Calculated properties

With DFT (r2SCAN), we obtain for D0a MoNi3 a lattice parameter a of 4.198 Å, a lattice constant b of 4.976 Å, a cell parameter along the c axis of 4.420 Å, a theoretical density of 9.784 g cm⁻³, an average nearest-neighbour interatomic distance of 2.481 Å and a minimum atomic pair distance r_min of 2.474 Å. Experiment gives it a = 4.228, b = 5.064, c = 4.448 Å (diffraction, on the paper's own axes).
With r²SCAN+D3(BJ), we obtain for orthorhombic AgSe2TaO7 (Cmcm) a heat of formation of -1.50 eV per atom.
With r²SCAN+rVV10, we obtain for trigonal MnIr3Al2 (P-3m1) a D(E) averaged from about 0.4 eV below to about 0.4 eV above EF of 0.307 states/eV per atom, a DOS spin polarization near EF of 60.50 % and a largest local spin magnetic moment μ_spin of 3.781 Bohr magnetons.
Calculations on Ag substituting for Ru in YRu2Ga2C (P4/mmm) (1 in 8) with r²SCAN+rVV10 yield a ΔE_sub of 2.74 eV.